First-principles data

TiNb3CN3 (#156), -3.6% uniaxial strain along [11-20] / r2SCAN meta-GGA / volume 10.6 Å³/atom
Mg2CdZnS4 (P3m1), P3m1 order with 30% unlike pairs / r2SCAN meta-GGA / volume 22.5 Å³/atom
Ti5Ta (P-62m), -2.4% uniaxial strain along [0001] / r²SCAN+SOC / volume 17.3 Å³/atom
Au3Zn (Immm) / optB86b-vdW / volume 16.7 Å³/atom [measured: Au3Zn (Cmce): volume = 16.26 Å³/atom (diffraction)]